* (10-10) wurtzite HgTe surface (P6_3mc), 4.0 Å film: GGA-PBEsol CBM depth below vacuum 4.03 eV; vs measured: HgTe (F-43m): electron affinity 5.5 eV
* (10-10) wurtzite GaN surface (P6_3mc), 11.2 Å film: HSE06@PBE CBM depth below vacuum 3.89 eV; vs measured: electron affinity 4.06 eV ((10-10) face, scanning tunnelling spectroscopy in vacuum)
* monoclinic ordered MgBr0.5Cl1.5 (C2/m), nanosheet, 1 layer: r2SCAN+rVV10 CBM depth below vacuum 1.77 eV
* SiO2, (0001) film, about 7 Å thick: GGA-PBE CBM depth below vacuum 4.89 eV
* SnSSe (C2/m), sheet, 1 layer: PBE+D3(BJ) CBM depth below vacuum 5.18 eV
* (11-20) rhombohedral ordered Ge0.25Si0.75 surface (R3m), 15.5 Å film, hydrogen-capped: r2SCAN+rVV10 CBM depth below vacuum 3.65 eV
* periclase (MgO), (001)-oriented surface, 16.8 Å film: r²SCAN CBM depth below vacuum 1.13 eV; vs measured: MgO (Fm-3m): electron affinity 1 eV
* (010) orthorhombic CaF2 surface (Pmc2_1), 16.7 Å film: vdW-DF-cx CBM depth below vacuum 2.30 eV
* delafossite LaCuO2 (R-3m), (11-20) surface, 7.6 Å film: PBE+U+D3(BJ) CBM depth below vacuum 1.09 eV
* GaGeTe, sheet: DFT-LDA CBM depth below vacuum 4.35 eV
* (010) monoclinic ordered In0.25Ga0.75As surface (Cm), 4.1 Å film: GGA-PBE CBM depth below vacuum 3.52 eV
* (0001) rhombohedral Sc2O3 surface (R-3c), 4.8 Å film: GGA-PBEsol CBM depth below vacuum 1.47 eV
* SnPt3S2Se6 (P2/m), sheet, 1 layer: rev-vdW-DF2 CBM depth below vacuum 4.66 eV
* LiCrPBr (P3m1), (11-20) surface, 5.3 Å film: GGA-PBEsol CBM depth below vacuum 4.40 eV
* Ga2AlAsSb2 (Imm2), (010) surface, 8.6 Å film: PBE+D3(BJ) CBM depth below vacuum 3.93 eV
* (001) rock-salt AlN surface, 8.1 Å film: HSE06@PBE CBM depth below vacuum 1.22 eV; vs measured: AlN (phase not stated): electron affinity 1.9 eV (clean surface, approximate)